DFT results

When GeH4 (space group I41/a) is calculated with r2SCAN+D4, the V/N is 14.5 A^3/atom.
As measured, OsB2 (Pmmn) has a volume of 9.18 Å³/atom (diffraction). We ran PBE on RuB2-type osmium diboride and found that its V/N is 9.2 A^3/atom.
We ran r2SCAN on the titanium ruthenium osmium silicide TiRuOsSi (space group F-43m) and found that its V/N is 13.4 A^3/atom.
We ran r2SCAN on the cesium osmium oxide Cs2Os2O9 (space group Cm) and found that its V/N is 20.1 A^3/atom.
When CsTl2BrF2 (space group P63/mmc) is calculated with r2SCAN+rVV10, the V/N is 26.9 A^3/atom.
When strontium hexafluorotitanate (space group R-3m) is calculated with r2SCAN, the V/N is 12.9 A^3/atom.
We ran r2SCAN on the lithium barium tantalum sulfide LiBaTaS4 (space group I-4) and found that its V/N is 27.3 A^3/atom.
Experimentally, CuS2 (P21) has a volume of 15.46 Å³/atom (293 K, diffraction). We ran PBE on copper disulfide (space group Pnnm) and found that its V/N is 16.7 A^3/atom.
As measured, BaCO3 (Pnma) has a volume of 15.23 Å³/atom (298 K, diffraction). When barium carbonate (space group R3m) is calculated with r2SCAN+rVV10, the V/N is 14.4 A^3/atom.
In experiments on LiB3O5 (Pna21), the volume is 9.02 Å³/atom (148 K, diffraction). When lithium triborate (space group P21) is calculated with PBE, the V/N is 7.5 A^3/atom.
We ran r2SCAN+rVV10 on BaMgSiS4 (space group Ama2) and found that its V/N is 25.5 A^3/atom.
When LiPrSn intermetallic (space group F-43m) is calculated with r2SCAN, the V/N is 25.9 A^3/atom.
We ran r2SCAN on CoAuGa3 intermetallic (space group P4/nmm) and found that its V/N is 15.9 A^3/atom.
When GaCr2AsO8 (space group Imm2) is calculated with r2SCAN, the V/N is 9.5 A^3/atom.
When Mg2TeBr2 (space group R-3m) is calculated with vdW-DF-cx, the V/N is 27.1 A^3/atom.
We ran r2SCAN on the platinum boride Pt2B (space group P63/mmc) and found that its V/N is 12.8 A^3/atom.
When the lithium silver gallium sulfide LiAgGa2S4 (space group I-4) is calculated with HSEsol, the V/N is 20.2 A^3/atom.
When the strontium nickel fluoride SrNiF5 (space group P42/mmc) is calculated with r2SCAN+U, the V/N is 15.7 A^3/atom.
When Ca2AsN3 (space group C2/m) is calculated with r2SCAN+rVV10, the V/N is 12.2 A^3/atom.
We ran r2SCAN on the niobium iron gold germanide NbFe6Au2Ge4 (space group P6/mmm) and found that its V/N is 14.5 A^3/atom.
Experiment gives Sr2GeSe4 (Ama2) a volume of 28.70 Å³/atom (diffraction). When gamma-Sr2GeSe4 is calculated with PBE, the V/N is 30.0 A^3/atom.
We ran r2SCAN on Li3Cu2Ag4Al3 intermetallic (space group I4/mmm) and found that its V/N is 14.5 A^3/atom.
We ran r2SCAN on CuBe3 intermetallic (space group P63/mmc) and found that its V/N is 8.8 A^3/atom.
When the uranium nickel silicide UNiSi (space group Pnma) is calculated with r2SCAN, the V/N is 15.5 A^3/atom.
We ran r2SCAN on the cesium nickel germanide Cs3NiGe5 (space group R32) and found that its V/N is 30.8 A^3/atom.
In experiments on TaON (P21/c), the volume is 10.66 Å³/atom (diffraction). We ran r2SCAN on tantalum oxynitride (space group P4/nmm) and found that its V/N is 11.7 A^3/atom.
As measured, Li2WO4 (C2/c) has a volume of 10.36 Å³/atom (diffraction). When Li2WO4 (space group Fd-3m) is calculated with r2SCANh, the V/N is 10.7 A^3/atom.
In experiments on LaSe (Fm-3m), the volume is 27.65 Å³/atom (diffraction). We ran PBE on rocksalt lanthanum monoselenide (space group Fm-3m) and found that its V/N is 28.4 A^3/atom.
When MnPtIn intermetallic (space group P63/mmc) is calculated with r2SCAN, the V/N is 17.4 A^3/atom.
When the barium manganese nickel phosphide Ba3Mn2Ni4P6 (space group I4/mmm) is calculated with r2SCAN, the V/N is 19.3 A^3/atom.
When the yttrium cobalt iodide Y6CoI11 (space group P-1) is calculated with r2SCAN+U+rVV10, the V/N is 37.2 A^3/atom.
Experimentally, Dy(OH)3 (P63/m) has a volume of 8.74 Å³/atom (diffraction). When hexagonal dysprosium hydroxide (space group P63/m) is calculated with r2SCAN, the V/N is 8.6 A^3/atom.